Formula; Space group; Case; expt.; Method; Atomic volume [Å3/atom]
PdPtGeSi; No. 6; +2.4% uniaxial strain along [100]; -; SCAN; 15.4
NiSi; Fm-3m; -; NiSi (Pnma): volume = 12.15 Å³/atom (diffraction); LDA; 12.4
Al3Ga4As7; No. 160; R3m order with 29% unlike pairs; -; PET-MAD-S 1.6+D3(BJ) (machine-learned potential); 22.5
VSiC2; No. 156; +1.6% biaxial strain in the (0001) plane; -; PBEsol; 11.0
MnCuSb; No. 119; -; -; PBE; 18.8
WTiO5; No. 31; at 6 GPa; -; MACE-MPA-0 (machine-learned potential); 13.2
GaIn4As2Sb3; No. 160; +1% biaxial strain in the (001) plane; -; PBE; 33.1
V2Ti2WC5; No. 160; -; -; PET-MAD-S 1.6 (machine-learned potential); 9.7
dinickel germanide; No. 62; +0.75% biaxial strain in the (010) plane; -; PBE; 12.1
CaIrO3-type gallium(III) oxide; -; -; Ga2O3 (C2/m): volume = 10.44 Å³/atom (273 K, diffraction); PBEsol; 9.2
zinc-blende ZnS; F-43m; -1.6% uniaxial strain along [001]; unstrained ZnS (F-43m): volume = 19.09 Å³/atom (diffraction); PBEsol; 19.1
TiZrHf2N4; No. 10; +2% biaxial strain in the (001) plane; -; PBE; 11.6